DFT results

## Mn3RbF10 (Pmma, No. 51)
PBE+U results
volume: 14 Å^3/atom

## YSc2In2N5 (Cm), +2% biaxial strain in the (001) plane
PBEsol results
volume: 13 Å^3/atom

## MoW2O9 (Cmmm, No. 65)
SevenNet-l3i5 (machine-learned potential) results
volume: 16 Å^3/atom

## In4P2AsSb (I-42m)
r2SCAN results
volume: 29 Å^3/atom

## NbTlC2 (P63mc, No. 186)
PBEsol results
volume: 16 Å^3/atom

## ZnSiO3 (C2/m, No. 12)
CHGNet 0.3.0 (machine-learned potential) results
volume: 10 Å^3/atom
measured: ZnSiO3 (C2/c): volume = 11.05 Å³/atom (diffraction)

## ordered Ge0.5Si0.5O2 (Fmmm, No. 69)
SevenNet-0 (machine-learned potential) results
volume: 20 Å^3/atom

## Sc3B5N8 (P3m1, No. 156)
PBE+D3(BJ) results
volume: 10 Å^3/atom

## ordered In0.5Ga0.5N (P3m1, No. 156)
LDA results
volume: 13 Å^3/atom

## InScYN3 (I4mm, No. 107), (100) plane strained biaxially by -2%
MACE-MPA-0 (machine-learned potential) results
volume: 13 Å^3/atom

## Al6Cu4CoRu (P2/m, No. 10)
MACE-MPA-0 (machine-learned potential) results
volume: 14 Å^3/atom

## zinc blende ZnS (F-43m, No. 216)
revPBE+D3(BJ) results
volume: 19 Å^3/atom
measured: volume = 19.09 Å³/atom (diffraction)

## L10 HgPd, (001) plane strained biaxially by +3%
WC results
volume: 17 Å^3/atom
measured: unstrained HgPd (P4/mmm): volume = 16.91 Å³/atom (diffraction)

## SnSi11 (C222, No. 21), (001) plane strained biaxially by +1.6%
r2SCAN results
volume: 17 Å^3/atom

## ordered Mg0.5Zn0.5O (P4/mmm, No. 123), (100) plane strained biaxially by -2.25%
rigid-ion Morse (force field) results
volume: 9 Å^3/atom

## ordered W0.5Mo0.5S1.75Se0.25 (Cm, No. 8)
PET-OMat-S+D3(BJ) (machine-learned potential) results
volume: 18 Å^3/atom

## Cd7MgSe8 (P3m1)
PET-OMat-S (machine-learned potential) results
volume: 30 Å^3/atom

## Pt3ZrSi4 (Pm, No. 6), (001) plane strained biaxially by +1.5%
PBEsol results
volume: 16 Å^3/atom

## RhCuAs (P-62m, No. 189)
PBEsol results
volume: 14 Å^3/atom

## fluorite-type CoSi2 (Fm-3m, No. 225), (001) plane strained biaxially by +1.6%
GFN1-xTB (tight binding) results
volume: 14 Å^3/atom
measured: unstrained CoSi2 (Fm-3m): volume = 12.87 Å³/atom (diffraction)

## Sn3ZrS3Se5 (Pm, No. 6)
PBE+D3(BJ) results
volume: 24 Å^3/atom

## ordered GaP0.25As0.25Sb0.5 (R3m, No. 160)
PBEsol results
volume: 25 Å^3/atom

## Ge3N4 (I-43d)
PBEsol results
volume: 11 Å^3/atom

## WSnLi2O6 (P4/m, No. 83)
PET-OMAD-S (machine-learned potential) results
volume: 11 Å^3/atom

## rutile SnO2 (P42/mnm, No. 136), (001) plane strained biaxially by +1.5%
rigid-ion Morse (force field) results
volume: 12 Å^3/atom
measured: unstrained SnO2 (P42/mnm): volume = 11.91 Å³/atom (diffraction)

## ordered K0.5Li0.5TaO3 (R32, No. 155)
SevenNet-l3i5 (machine-learned potential) results
volume: 12 Å^3/atom

## hexagonal diamond Si
PBE results
volume: 20 Å^3/atom
measured: Si (Fd-3m): volume = 20.02 Å³/atom (298 K, diffraction)

## CuH2 (P42/mnm)
PET-MAD-S 1.6 (machine-learned potential) results
volume: 7 Å^3/atom

## OsZrBa2O6 (Fm-3m, No. 225), under an applied pressure of 1.5 GPa
MACE-MPA-0 (machine-learned potential) results
volume: 14 Å^3/atom

## SnCsClI2 (Pmmm, No. 47), under uniaxial strain of -1% in the [010] direction
PET-MAD-S 1.6 (machine-learned potential) results
volume: 42 Å^3/atom

## MgHfH3 (Cmcm)
PET-OMAD-S (machine-learned potential) results
volume: 10 Å^3/atom

## Ni8PtMn3 (P4/mmm, No. 123), (001) plane strained biaxially by +2.4%
PBE results
volume: 12 Å^3/atom